DFT results

Within DFT-PBEsol, rhombohedral Pb5S2Se2Te (space group R3m, #160) (uniaxial ε_[0001] = +2%, ε⊥ = 0) is found to have a lowest optical phonon at the zone centre (negative if imaginary) of 27.72 cm⁻¹.
Within DFT-PBEsol, rhombohedral NiCrF6 (space group R-3, #148) (using the NiMoF6 cell parameters) is found to have a lowest optical phonon at the zone centre (negative if imaginary) of 95.97 cm⁻¹.
orthorhombic CaAlSi (space group Cmcm, #63) was studied in DFT-PBEsol, where its lowest optical phonon at the zone centre (negative if imaginary) equals 154.6 cm⁻¹, its electron-phonon coupling constant λ equals 0.463 and its electrons' mean free path at 300 K equals 6.995 nm.
Within DFT (LDA), orthorhombic Sc3SeS2 (space group Immm, #71) is found to have a lowest optical phonon at the zone centre (negative if imaginary) of 92.17 cm⁻¹.
cubic MgCdCu2 (space group Fm-3m, #225) was studied in DFT-PBEsol, where its lowest optical phonon at the zone centre (negative if imaginary) equals 113.3 cm⁻¹, its electron-phonon coupling constant λ equals 0.295 and its electrons' mean free path at 300 K equals 18.92 nm.
monoclinic La4N2Te3 (space group C2/c, #15) (using the La4N2Se3 cell parameters) was studied in PET-OMAD-S (machine-learned potential), where its lowest optical phonon at the zone centre (negative if imaginary) equals 44.48 cm⁻¹.
monoclinic Ga4TeSeS2 (space group Cm, #8) was studied in rVV10, where its lowest optical phonon at the zone centre (negative if imaginary) equals 55.64 cm⁻¹.
monoclinic InGa2Te2Se (space group Cm, #8) (ε_biax = +3% in the (001) plane, all other strains zero) was studied in r2SCAN+D3(BJ), where its lowest optical phonon at the zone centre (negative if imaginary) equals 36.72 cm⁻¹.
rhombohedral GeAs2Te4 (space group R-3m, #166) (ε_biax = +2.4% in the (0001) plane, all other strains zero) was studied in r2SCAN+rVV10, where its lowest optical phonon at the zone centre (negative if imaginary) equals -84.60 cm⁻¹.
D03 Fe3Ga (pressure: 2 GPa) was studied in DFT (LDA), where its lowest optical phonon at the zone centre (negative if imaginary) equals 215.5 cm⁻¹.
Within DFT-PBEsol, orthorhombic CaF2 (space group Pnnm, #58) is found to have a lowest optical phonon at the zone centre (negative if imaginary) of 50.20 cm⁻¹, a mean lattice thermal conductivity at 300 K of 8.268 W/(m K) and a mean lattice thermal conductivity at 300 K with a single isotope of each element of 8.296 W/(m K). In experiments on CaF2 (Fm-3m), the thermal conductivity is 10 W/(m K) (295 K).
orthorhombic WVSiGe3 (space group Amm2, #38) was studied in PET-OMAD-S (machine-learned potential), where its lowest optical phonon at the zone centre (negative if imaginary) equals 145.8 cm⁻¹.
tetragonal TiRh2Al3 (space group P4/mmm, #123) (+1.5% (001) biaxial strain) was studied in DFT-r2SCAN, where its lowest optical phonon at the zone centre (negative if imaginary) equals 114.7 cm⁻¹.
cubic Ni3Zn (space group Pm-3m, #221) was studied in DFT-HSE06, where its lowest optical phonon at the zone centre (negative if imaginary) equals 182.1 cm⁻¹.
Within PBE0, tetragonal GdNbO4 (space group I4_1/amd, #141) is found to have a lowest optical phonon at the zone centre (negative if imaginary) of 93.53 cm⁻¹.
monoclinic Sn3Te2I2 (space group C2/m, #12) was studied in r2SCAN+rVV10, where its lowest optical phonon at the zone centre (negative if imaginary) equals 34.17 cm⁻¹.